DFT results

We ran r²SCAN on ilmenite-type NbNaO$_{3}$(10$\bar{1}$1) surface (film thickness 8.9 Å) and found that its conduction band minimum below the vacuum level is 2.52 eV.
When ordered Al$_{0.5}$Ga$_{0.5}$H$_{3}$ (Imma) is calculated with r²SCAN, the AlH$_{3}$–GaH$_{3}$ mixing energy (Fd$\bar{3}$m endmembers as reference) is 13.16 meV/atom.
When ordered GeSe$_{0.5}$Te$_{0.5}$ (Cm) is calculated with r²SCAN, the shortest interatomic distance d$_{min}$ is 2.609 angstrom.
When IrSbTe(100) surface (Pca2$_{1}$) (film thickness 12.8 Å) is calculated with PBEsol, the average nearest-neighbor distance ⟨d$_{NN}$⟩ is 2.591 angstrom, the distance between the top and bottom atomic planes of the slab is 11.18 angstrom and the shortest interatomic distance d$_{min}$ is 2.527 angstrom.
Measurements on TiO2 (P42/mnm) find a volume of 10.38 Å³/atom (diffraction). When TiO$_{2}$ (P3$_{2}$21) is calculated with rigid-ion Morse (force field), the atomic volume is 19.2 Å³ per atom.
We ran PBEsol on ordered Mg$_{0.25}$Zn$_{0.75}$O(100) surface (Imm2) (film thickness 5.2 Å) and found that its ionization potential is 5.41 eV.
We ran PBE on a two-dimensional crystal of Ge$_{5}$SiAsP$_{5}$ (remark: doubtful) and found that its conduction band minimum below the vacuum level is 4.17 eV.
In the lab, CuMgP (Pnma) shows a = 6.538, b = 3.839, c = 7.175 Å (powder XRD, on the paper's own axes). When CuMgP (Pnma) is calculated with PBEsol, the cell parameter a is 6.471 angstrom, the lattice constant b is 3.821 angstrom and the cell parameter along the c axis is 7.056 angstrom.
When zinc-blende Si$_{0.5}$Ge$_{0.5}$(110) surface (F$\bar{4}$3m) (H-terminated 5.9 Å slab) is calculated with LDA, the computed smallest valence-to-conduction band gap at the same k-point is 1.555 eV.
When oxygen incorporated on the carbon sublattice (next to 2 Hf and 4 Ti) in ordered Hf$_{0.5}$Ti$_{0.5}$C (P4/mmm) (1 out of 16) is calculated with SevenNet-0 (machine-learned potential), the ΔE$_{sub}$ is -4.43 eV.
In experiments on PdSe2 (puckered pentagonal layered, Pbca), the work function is 4.88 eV (film, 20 layers, Kelvin probe force microscopy). We ran PBEsol on the (010) surface of PdSe2 (Pa-3) (6.4 Å film) and found that its vacuum work function is 5.03 eV.
When MgAg (R-3m) is calculated with EAM (force field) (remark: doubtful: it relaxed to a cell whose proportions differ from the given one's by over 8%), the lowest Γ-point phonon frequency excluding acoustic modes (imaginary reported as negative) is 91.78 cm-1.
We ran MACE-MPA-0 (machine-learned potential) on Al2InB3N6 (Cm) and found that its G$_{VRH}$ is 67.44 GPa, its VRH Young's modulus is 177.5 GPa, its largest normal-mode wavenumber at the simulation cell's Brillouin-zone center is 1024 cm-1 and its AlBN$_{2}$–InBN$_{2}$ mixing energy (Cm endmembers as reference) is 2.296 meV/atom.
When VTa$_{2}$C$_{3}$(010) surface (Immm) (film thickness 4.4 Å) is calculated with optB88-vdW, the vacuum work function is 3.82 eV.
Measurements on undoped Pd3P2S8 (P-3m1) find an optical gap of 2.2 eV (approximate value). We ran PBE+D3(BJ) on indium incorporated on the palladium sublattice in Pd$_{3}$P$_{2}$S$_{8}$ (P$\bar{3}$m1) (16.7% In substitution) and found that its computed width of the largest electronic gap close to E$_{F}$ is 0.420 eV and its computed gap between the highest occupied and lowest unoccupied levels is 0.000 eV.
When a neutral tellurium monovacancy (next to 3 As and 3 Ge) in Ge$_{2}$SbAsTe$_{5}$ (P3m1) (36-atom supercell, referenced to the pure elements) is calculated with rev-vdW-DF2, the E$_{f}$ is 2.03 eV.
We ran r²SCAN on a neutral tin monovacancy in SnBr$_{2}$ (Pnma) (in the bromine-rich limit, using a cell of 24 atoms) (remark: doubtful: it includes the strain energy of another functional's geometry) and found that its E$_{f}$ is -0.56 eV.
Measurements on BiIn (P4/nmm) find a volume of 29.88 Å³/atom (diffraction). We ran PBEsol on BiIn (P4/nmm) and found that its atomic volume is 29.2 Å³ per atom.
We ran PBEsol on a (11-20) film of Ta2CS (about 8 Å thick (on the ordered crystal's own axes), with N for the outermost C) and found that its average nearest-neighbor distance ⟨d$_{NN}$⟩ is 2.217 angstrom, its z$_{max}$ − z$_{min}$ of the atomic positions is 6.627 angstrom and its nearest-neighbor distance between a substituted site and the rest of the film is 2.037 angstrom.
When a neutral nickel monovacancy in wolframite-type WNiO$_{4}$ (supercell size: 24 atoms) is calculated with r2SCAN+rVV10 (remark: not the ground state), the total spin moment m$_{s}$ of the cell is 4 Bohr magnetons and the maximum site-projected spin moment is 1.432 Bohr magnetons.
We ran PBE on Zr$_{2}$HfN$_{3}$ (Immm) and found that its average bond length from Zr to its 6 closest atoms is 2.302 angstrom.
When In2GaAlSb4 (indium gallium aluminum antimonide) (Pmm2, No. 25) is calculated with mBJ, the computed width of the largest electronic gap close to E$_{F}$ is 0.800 eV and the computed gap between the highest occupied and lowest unoccupied levels is 0.800 eV.
We ran r²SCAN on the point defect Vac<sub>In</sub><sup>0</sup> (site 1 of 2) in ordered In<sub>0.5</sub>Ga<sub>0.25</sub>Al<sub>0.25</sub>As (R3m) (cell size N<sub>atoms</sub> = 32) and found that its mean outward relaxation of the nearest neighbours around the defect is -0.238 angstrom and its maximum host-atom displacement is 0.299 angstrom.
When the (11-20) surface of Nb2CP (P63/mmc) (4.9 Å film) is calculated with PET-OMat-S (machine-learned potential), the surface energy σ is 2.19 J/m2.